{"formula": "CuPd₂Sc", "sg": "I4/mmm", "xc": "PBEsol", "B0 [GPa]": 154}
{"formula": "CaLaPTe", "sg": "R3m", "case": "(11-20) surface, 19.5 Å film", "xc": "LDA", "ionization potential (IP) [eV]": 4.13}
{"formula": "Au6Ag2In", "sg": "C2/m", "case": "(001) surface, 8.2 Å film", "xc": "HSE06", "DOS within ~0.2 eV of EF [states/eV per atom]": 0.277}
{"formula": "Zn₇S₆Te", "sg": "R3m", "case": "neutral vacancy on the zinc sublattice (V_Zn) (site 6 of 7), pure-element reservoirs, 42-atom supercell", "xc": "r2SCAN+D3(BJ)-ATM+SOC", "remark": "doubtful: it includes the strain energy of another functional's geometry", "formation energy E_f [eV]": 2.80}
{"formula": "BiAgRb₂Cl₆", "sg": "I4/m", "case": "selenium on the chlorine site (Se_Cl) (4-fold site), sublattice concentration 1/18", "xc": "HSE06", "calculated width of the largest electronic gap close to EF [eV]": 2.506, "calculated E_gap (HOMO-LUMO) [eV]": 0.000}
{"formula": "Ti2NbZn", "sg": "I4/mmm", "case": "neutral Ti vacancy, 36-atom cell, from the pure elements", "xc": "PBEsol", "formation energy E_f [eV]": 1.86}
{"formula": "TaHf₃C₂N₂", "sg": "Cmmm", "case": "neutral vacancy on the tantalum sublattice (V_Ta), 32-atom supercell", "xc": "vdW-DF3-opt1", "DOS within ~0.4 eV of EF [states/eV per atom]": 0.208}
{"formula": "Al5P2As2Sb", "sg": "Cm", "case": "(010) surface, 4.0 Å film", "xc": "r2SCAN", "ionization potential (IP) [eV]": 5.88}
{"formula": "CoFeMn₂", "sg": "I4̄m2", "case": "(100) surface plane, 3.5 Å thick", "xc": "PBEsol", "surface energy γ [J/m2]": 3.12}
{"formula": "Ni₆Co₆FeMn", "sg": "P6̄", "xc": "MEAM (force field)", "B0 [GPa]": 193}
{"formula": "CoMoP", "sg": "Pnma", "case": "(100) surface plane, 11.5 Å thick", "xc": "LDA", "work function φ [eV]": 5.24}
{"formula": "WMoS3Se", "case": "Sb substituting for Se in a sheet, 1 in 6", "xc": "r2SCAN", "remark": "doubtful", "work function φ [eV]": 5.50}
{"formula": "HgCd₄Te₅", "sg": "I4̄m2", "case": "(100) surface plane, 9.2 Å thick", "xc": "r2SCAN", "calculated direct band gap [eV]": 1.517, "observed": "bulk HgCd4Te5 (alloy, F-43m): band gap 1.05 eV (300 K, optical transmission)"}
{"formula": "RhIr₃P₈", "sg": "P1", "xc": "HSE06", "average distance between Ir and its 6 nearest neighbours [Å]": 2.361}
{"formula": "ScZrPtPd", "sg": "F-43m", "case": "(110) surface, 4.6 Å film", "xc": "MS1", "work function φ [eV]": 3.59}
{"formula": "Pd₄Te₅S₃", "sg": "P3m1", "case": "neutral vacancy on the tellurium sublattice (V_Te) (site 2 of 5), 36-atom supercell", "xc": "LDA", "DOS within ~0.4 eV of EF [states/eV per atom]": 0.443}